Simulation summary

When monoclinic KBaAu2Al2 in Cm is calculated with PET-OMat-S (machine-learned potential), the ΔHf is -0.34 eV atom⁻¹. We ran vdW-DF-cx on GeSi3C6 in R3m (remark: doubtful) and found that its density of states within about 0.2 eV of the Fermi energy is 0.169 states/eV per atom. We ran LDA on rhombohedral Fe2Pt3 in R-3m (biaxially strained by -0.5% in the (0001) plane) and found that its perpendicular strain ε⊥ along the (0001) normal is 0.482 %. We ran PBE on GaAlO3 in R-3 and found that its energy relative to the R32 ordering is -7.796 meV per atom. We ran PBE+D3(BJ) on rhombohedral Bi2Te2S in R-3m (biaxially strained by +1.2% in the (0001) plane) and found that its softest optical mode frequency at q = 0 (negative if unstable) is 40.62 1/cm. When orthorhombic FeIr2Sn3 in Cmmm (in the FeCo2Sn3 lattice) is calculated with r²SCAN, the net spin moment is 0.30 μ_B/atom. We ran r²SCAN on rutile WO2 in P42/mnm and found that its cell volume per atom is 11.1 Å3/atom. As measured, WO2 (P21/c) has a volume of 11.09 Å³/atom (diffraction). When rhombohedral SnSi4C3Ge2 in R3m is calculated with PET-MAD-S 1.6 (machine-learned potential), the cell volume per atom is 15.4 Å3/atom. We ran PBEsol on B2 VRu in Pm-3m and found that its C44 is 109.6 GPa, its Poisson's ratio νH in the Hill approximation is 0.353, its longitudinal acoustic velocity (polycrystalline average) is 6.407 km/s, its polycrystalline transverse sound velocity is 3.050 km/s and its Debye temperature from elastic wave velocities is 433.4 K. When trigonal ordered In0.25Ga0.25Al0.5P in P3m1 (P3m1 ordered phase, 20% dissimilar pairs) is calculated with MACE-MPA-0 (machine-learned potential), the cell volume per atom is 22.2 Å3/atom. When monoclinic ZrGe2SiO8 in C2 (biaxially strained by +3% in the (001) plane) is calculated with rigid-ion Morse (force field), the elastic strain energy is 2.806 meV per atom and the average in-plane stress (tensile positive) is 0.857 GPa. We ran PBEsol on Sc3BSn in Pm-3m (-2% uniaxial strain along [111]) and found that its cell volume per atom is 19.2 Å3/atom. Experiment gives unstrained Sc3BSn (Pm-3m) a volume of 19.10 Å³/atom (diffraction). We ran PBEsol on HfZrSi2 in Pmm2 (on the lattice of HfTiSi2) and found that its mean distance to the closest neighbouring atom is 2.561 angstrom and its d_avg (Zr site to first-shell neighbours) is 2.825 angstrom. When tetragonal Ti2Fe4SnC in P4/mmm (under 10 GPa pressure) is calculated with LDA, the softest optical mode frequency at q = 0 (negative if unstable) is -262.2 1/cm. When cubic perovskite CaNbO3 in Pm-3m is calculated with MACE-MPA-0 (machine-learned potential), the cell volume per atom is 13.2 Å3/atom. When trigonal SnZnO2 in P3m1 is calculated with PBEsol, the mean distance to the closest neighbouring atom is 2.062 angstrom, the lattice parameter a is 3.296 angstrom, the lattice constant c is 18.90 angstrom and the mean distance d_avg of the 4 nearest atoms from the Sn site is 2.336 angstrom. When trigonal WReSSe3 in P3m1 is calculated with PBEsol, the net spin moment is 0.05 μ_B/atom. When a 2D sheet of CuSnO2 is calculated with PBE+D3(BJ), the ΔHf is -0.74 eV atom⁻¹. When rhombohedral ordered Mg0.2Zn0.8S in R3m (biaxially strained by -1.5% in the (0001) plane) is calculated with PET-OMat-S (machine-learned potential), the elastic strain energy is 4.075 meV per atom and the average in-plane stress (tensile positive) is -2.138 GPa. We ran LDA on NbN in Fm-3m (remark: doubtful: the cell's symmetry or starting geometry may have kept it from a lower structure) and found that its C44 is 86.01 GPa. Experimentally, NbN (Fm-3m) has a C44 of 117 GPa (295 K, neutron scattering). We ran LDA on cubic TiIn in Pm-3m (remark: doubtful: it includes the strain energy of another functional's geometry) and found that its ΔHf is -0.06 eV atom⁻¹. When triclinic In2Ga3AsN4 in P1 is calculated with r²SCAN, the conduction-band effective mass is 0.07 m0. When trigonal Ir2TlPb2 in P-3m1 (under uniaxial strain of -1.2% in the [0001] direction) is calculated with PBEsol, the mean transverse strain ε_trans is 0.531 %. When hexagonal TaWMo2Se8 in P-6m2 (biaxially strained by -2.4% in the (0001) plane) is calculated with GFN1-xTB (tight binding), the cell volume per atom is 18.5 Å3/atom. We ran PBEsol on WC-type TaN (ε_biax = +2.4% in the (0001) plane, all other strains zero) and found that its DOS(EF) is 0.036 states/eV per atom, its elastic strain energy is 31.99 meV per atom and its average in-plane stress (tensile positive) is 19.01 GPa. When trigonal ordered PtS1.5Se0.5 in P3m1 is calculated with r2SCAN+rVV10 (remark: doubtful: it includes the strain energy of another functional's geometry), the ΔHf is -0.48 eV atom⁻¹. We ran LAK on orthorhombic ordered Hf0.5Zr0.5VSi2 in Pmm2 (under 10 GPa pressure) and found that its density of states within about 0.2 eV of the Fermi energy is 0.400 states/eV per atom. We ran PBEsol on tetragonal CsKAgInCl6 in P4/nmm and found that its energy relative to the F-43m ordering is -1.597 meV per atom. We ran HSE06@PBE on α-quartz SiO2 in P3221 and found that its calculated band gap is 7.53 eV. Experimentally, SiO2 (P3221) has a band gap of 8.9 eV (hexagonal, direct). When trigonal PbWS3Se in P3m1 is calculated with rev-vdW-DF2, the density of states within about 0.2 eV of the Fermi energy is 0.679 states/eV per atom. We ran PBE on In2Ga3SbAs4 in R3m and found that its ΔHf is -0.23 eV atom⁻¹. We ran PBEsol on a 2D sheet of V2MoO8 (ε = +1% along the shortest lattice translation, zero transverse strain) (remark: doubtful) and found that its CBM depth below vacuum is 7.16 eV.